Calculated properties

- Sr$_2$HfZrO$_6$ (Amm2, orthorhombic): MACE-MPA-0 (machine-learned potential) cell volume per atom 14.6 Å3/atom
- ScInAl$_2$O$_6$ (R3, rhombohedral): SevenNet-0 (machine-learned potential) cell volume per atom 10.3 Å3/atom
- CdHf5 (P-62m): SevenNet-0 (machine-learned potential) cell volume per atom 22.1 Å3/atom
- WMoSe$_3$Te (P3m1, trigonal), under biaxial strain of +1% in the (0001) plane: PBE+D3(BJ) cell volume per atom 21.1 Å3/atom
- Li$_6$MnB$_4$O$_{10}$ (P-1, triclinic): PBE+U cell volume per atom 9.9 Å3/atom
- SiSn (P6$_3$mc, hexagonal): PET-MAD-S 1.6 (machine-learned potential) cell volume per atom 27.4 Å3/atom
- Al$_7$InN$_8$ (Cmmm, orthorhombic): PET-MAD-S 1.6 (machine-learned potential) cell volume per atom 8.9 Å3/atom
- willemite-II Si3N4 (I-43d): r2SCAN+rVV10 cell volume per atom 9.5 Å3/atom [measured: Si3N4 (P63/m): volume 10.42 Å³/atom (diffraction)]